Formula  Symmetry  System  Theory  Remark  Result  observed
tetradymite-type Sb2SeTe2  -  2D sheet, layer count 1  LDA  -  E_vac − E_VBM 5.14 eV  -
rock-salt ClRb  No. 225  (001) slab, film 16.7 angstroms in thickness  HSE06@PBE  -  electron affinity χ 1.00 eV  ClRb (Fm-3m): electron affinity 0.5 eV (film, photoelectric yield with synchrotron radiation)
Ba2SrPt3Sb3  R32  (10-10) surface, 4.5 Å film  optB88-vdW  doubtful: it includes the strain energy of another functional's geometry  surface energy σ 0.72 J/m2  -
Ge6Si  C2/m  Bi substituting for Ge (site 4 of 6), 1 in 36  PBEsol  doubtful: it includes the strain energy of another functional's geometry  substitution energy 1.33 eV  -
S4SnZr  -  2D sheet  PBE  -  electron affinity χ 6.28 eV  -
GaIn2Sb3  No. 156  -  PBEsol  -  density of states within about 0.4 eV of the Fermi energy 0.073 states/eV per atom  -
ordered InSe0.5S0.5  No. 6  2D sheet, 2 ML  r²SCAN+D3(BJ)  -  electron affinity χ 4.43 eV  -
GeSiSn  No. 156  neutral Ge vacancy (V_Ge) (next to 1 Ge and 3 Sn), 24-atom cell, μi = μi(pure element)  r2SCAN  -  formation enthalpy 1.83 eV  -